{"formula": "orthorhombic GeSiO4", "sg": "C222_1", "case": "N(O) (site 2 of 2), 12.5% N doping", "xc": "PBE", "net spin moment of the cell [μB]": 1}
{"formula": "orthorhombic AgCuAl", "sg": "Imm2", "case": "Vac(Ag)⁰, relative to the pure elements, supercell of 27 atoms", "xc": "PBEsol", "formation energy [eV]": 0.93}
{"formula": "MnP-type platinum monosilicide", "case": "(010) slab, film thickness 5.5 Å", "xc": "PBE", "work function [eV]": 4.79, "measured": "PtSi (Pnma): work function = 5.4 eV (300 K)"}
{"formula": "monoclinic Ge5Si3", "sg": "Cm", "case": "Al(Ge) (site 3 of 5), 1 in every 20 substituted", "xc": "PBE", "remark": "doubtful", "substitution energy [eV]": 0.38}
{"formula": "rhombohedral RuCuAl4", "sg": "R-3m", "case": "Vac(Ru)⁰, relative to the pure elements, supercell of 24 atoms", "xc": "SevenNet-0 (machine-learned potential)", "formation energy [eV]": 1.15}
{"formula": "chalcopyrite magnesium silicon arsenide", "xc": "PBE", "lattice constant a [Å]": 5.968, "lattice constant c [Å]": 10.82, "measured": "a = 5.908, c = 10.6 Å"}
{"formula": "rhombohedral KAgHN", "sg": "R3m", "xc": "HSE06", "calculated band gap [eV]": 0.00}
{"formula": "orthorhombic MnCoP", "sg": "Pnma", "case": "S(P), 25% S doping", "xc": "PBE", "density of states within about 0.4 eV of the Fermi level [states/eV per atom]": 0.532, "spin polarisation near the Fermi level [%]": -29.10, "net spin moment of the cell [μB]": 11.41, "largest spin moment on one atom [μB]": 2.653}
{"formula": "rhombohedral ScGa2AlO6", "sg": "R3", "xc": "PBEsol", "formation energy [eV per atom]": -2.61}
{"formula": "Ca2Al3As3", "sg": "P4mm", "case": "neutral Al vacancy (10-fold site), 32-atom cell, from the pure elements", "xc": "PET-OMat-S (machine-learned potential)", "formation energy [eV]": 0.04}
{"formula": "beta-TaNO", "case": "(001) slab, film thickness 10.2 Å", "xc": "PBE", "ionization energy [eV]": 6.90}
{"formula": "AlGa3Te2SeS", "case": "isolated sheet", "xc": "LDA", "remark": "doubtful", "ionization energy [eV]": 5.11}
{"formula": "tetragonal NbWO4", "sg": "P-42_1m", "case": "(100) slab, film thickness 9.9 Å", "xc": "PBEsol", "mean distance to the nearest neighbour [Å]": 1.939, "distance between the film's outermost nuclei [Å]": 10.02, "shortest distance between two atoms [Å]": 1.873}
{"formula": "rhombohedral SbNi2AlO6", "sg": "R3", "case": "Zn(Al), 1 in every 4 substituted", "xc": "LDA", "remark": "doubtful", "net spin moment of the cell [μB]": 1}
{"formula": "triclinic TaNbSb2O10", "sg": "P1", "xc": "PBE0", "calculated band gap [eV]": 4.36}
{"formula": "rhombohedral LiMg2", "sg": "R32", "case": "(10-10) slab, film thickness 4.7 Å", "xc": "LDA", "calculated band gap [eV]": 0.00}